Calculated properties

Task: estimate the DFT-PBEsol result for a 2D sheet of arsenic triselenide (+1.2% in-plane biaxial strain).
Answer: wavenumber of the lowest-lying optical phonon at the Brillouin zone centre (negative if imaginary) 49.05 cm⁻¹

Task: estimate the PET-OMat-S (machine-learned potential) result for tetragonal Ru12Al2Ga [I4/m, #87].
Answer: E_form -0.04 eV per atom

Q: What does hybrid DFT (HSE06) give for orthorhombic Ir4AgCu [Amm2, #38] (+2.4% [010] uniaxial strain)?
A: The DOS near EF (about ±0.2 eV) is 0.645 states/eV per atom, the total energy per atom referenced to zero strain is 5.947 meV atom⁻¹ and the stress along the uniaxial loading direction (positive for tension) is 4.513 GPa.

Q: What does PET-OMAD-S (machine-learned potential) give for orthorhombic Nb2PtPd3 [Pmm2, #25] (+1.5% biaxial strain parallel to (100))?
A: The cell volume per atom is 15.6 Å³ per atom.

Task: estimate the DFT (r2SCAN) result for hexagonal CsLaS2 [P63/mmc, #194].
Answer: bulk modulus B0 39 GPa

Task: estimate the hybrid DFT (HSE06) result for PbBi2O4 [C2/m].
Answer: cell volume per atom 19.0 Å³ per atom

Q: What does vdW-DF-C09 give for monoclinic ordered PbSe0.6Te0.4 [C2/m, #12] (external pressure of 1.5 GPa)?
A: The computed minimum direct energy gap is 0.500 eV.

Task: estimate the r2SCAN+D4 result for trigonal Rb3K3Cd6AsP5 [P31m, #157] (remark: doubtful: it includes the strain energy of another functional's geometry).
Answer: E_form -0.44 eV per atom

Task: estimate the DFT (r2SCAN) result for rhombohedral Cd3Hg2SSe4 [R3m, #160] (-1% [0001] uniaxial strain).
Answer: mean lateral strain ε_lat 0.315 %

As measured, Ga0.25Al0.75N (alloy, wurtzite, P63mc) has a band gap of 5.25 eV (film, 300 K, deep-UV photoluminescence).
Task: estimate the hybrid DFT (HSE06) result for monoclinic ordered Ga0.25Al0.75N [C2/m, #12].
Answer: computed minimum direct energy gap 4.907 eV

Task: estimate the rVV10 result for trigonal TiSn3SSe7 [P3m1, #156].
Answer: E_form -0.49 eV per atom

In experiments on SrNi2Ge2 (I4/mmm), the band gap is 0 eV (ThCr2Si2 type, a metal, no gap).
Task: estimate the hybrid DFT (HSE06) result for tetragonal SrNi2Ge2 [I4/mmm, #139].
Answer: computed band gap 0.00 eV